First-principles data

monoclinic HfO2
functional: HSE06@PBE
calculated smallest direct gap: 5.991 eV
experiment: smallest direct gap = 5.61 eV (monoclinic, powder, 300 K, diffuse reflectance)

AlN (space group Fm-3m)
functional: PBEsol
calculated smallest direct gap: 5.537 eV
experiment: AlN (F-43m): smallest direct gap = 5.93 eV (film, spectroscopic ellipsometry)